{"formula": "ScPtC2", "sg": "P4/nmm", "xc": "r²SCAN+rVV10", "calculated electronic band gap [eV]": 0.0}
{"formula": "SbTe3Se2", "sg": "Pm", "xc": "DFT-PBEsol", "calculated electronic band gap [eV]": 0.0}
{"formula": "AuKS2", "sg": "P4/mbm, #127", "xc": "DFT-HSE06", "calculated electronic band gap [eV]": 2.2}
{"formula": "Pd3Sr2O5", "sg": "Cmmm, #65", "xc": "DFT-PBEsol", "calculated electronic band gap [eV]": 0.0}
{"formula": "AlIn3S4", "sg": "Pm-3m", "xc": "DFT-HSE06", "calculated electronic band gap [eV]": 0.0}
{"formula": "Ag2FeBr4", "sg": "Cmmm", "xc": "PBEsol+DMFT", "calculated electronic band gap [eV]": 1.4}
{"formula": "ZnSe (zinc(II) selenide)", "case": "uniaxially strained by +2.25% along [110]", "xc": "DFT-PBEsol", "calculated electronic band gap [eV]": 1.1, "observed": "unstrained ZnSe (zincblende, F-43m): band gap = 2.7 eV (298 K)"}
{"formula": "PbHfO3", "sg": "R3m", "case": "-0.75% biaxial strain in the (0001) plane", "xc": "GLLB-SC", "calculated electronic band gap [eV]": 5.3, "observed": "unstrained PbHfO3 (perovskite, Pbam): band gap = 3.4 eV (optical measurement)"}